[r2SCAN] Sr2KCsF6 (Pmc21): energy of formation = -3.65 eV per atom
[r2SCAN] GaCuNi5Ge (Pmm2): volume = 11.2 Å³ per atom
[PBE] InPdLa (P-62m): energy of formation = -0.81 eV per atom
[r2SCAN] LuNaF4 (P4/mmm): bulk modulus = 80 GPa
[r2SCANh] K2InH6B (P21/c): energy of formation = -0.34 eV per atom
[r2SCAN] ZnCo3Mn3 (R-3): density = 8.06 g/cm³, cohesive energy = 3.73 eV/atom, states at Fermi level = 0.84 per eV per atom
[r2SCAN] ThCr2Si2-type Co2NpSi2: largest atomic moment = 3.50 μB, magnetisation = 0.00 T, size of the spin polarisation at Fermi level = 0.0 %, lead of parallel spins over the best other order = -15 meV per magnetic atom
[r2SCAN] K3Ir2O7 (I4/mmm): volume = 13.5 Å³ per atom
[HSE06] HfSrO3 (Pnma): theoretical band gap = 5.87 eV [experiment: HfSrO3 (Pnma): band gap 6.1 eV (film, spectroscopic ellipsometry)]
[HSE06] PtBrCl (R-3m): theoretical least direct gap = 2.76 eV
[r2SCAN+U] Co3P4O14 (P21/c), element: Li: mean binding energy of Li in the voids = 5.02 eV per atom, mean voltage on filling with Li = 5.02 V, swelling on filling with Li = 1.6 %, Li atoms taken up per formula unit = 0.5, energy above rivals once filled with Li = 29 meV per atom
[r2SCAN+U] FeZnO3 (P-1): net moment = 0.00 μB per atom
[PBE] CdRb2O2 (Pbcn): energy of formation = -1.08 eV per atom
[r2SCAN+rVV10] Li2DyErSe4 (R-3m): energy of formation = -1.96 eV per atom
[constrained RPA (on r2SCAN's bands without spin)] FeBaTeO6 (C2), bands: r2scan: repulsion U in the frontier d bands by constrained RPA = 3.2 eV, Hund's coupling J in the frontier d bands by constrained RPA = 0.37 eV, ratio U/W of the frontier d bands by constrained RPA = 1.17, ratio of the cost of moving an electron between two ions to its orbitals' spread by hopping = 4.19
[r2SCAN+rVV10] Na3GdF6 (R-3) (remark: the magnetic order is undecided): largest atomic moment = 6.83 μB, magnetisation = 0.54 T, lead of parallel spins over the best other order = 0.0 meV per magnetic atom
[r2SCAN+rVV10] TlScSb2O8 (Imm2): bulk modulus = 185 GPa
[r2SCAN+U] Fe2Ca2O7 (Fd-3m): volume = 11.1 Å³ per atom
[r2SCAN] ZnCu2O4 (I41/amd), spin polarisation off: density = 5.57 g/cm³, cohesive energy = 3.84 eV/atom
[r2SCAN] As2I4 (P-1): volume = 41.9 Å³ per atom
[r2SCAN+U] RuFeRa2O6 (P-6m2): volume = 14.5 Å³ per atom
[DD-r2SCANH with spin-orbit coupling] NbBa2TlO6 (C2/m): theoretical band gap = 4.08 eV
[r2SCAN] TaRbF6 (P63/mmc): density = 3.02 g/cm³, cohesive energy = 5.24 eV/atom
[r2SCAN+U] Ca6Ti6GeF40 (P-1): energy of formation = -3.75 eV per atom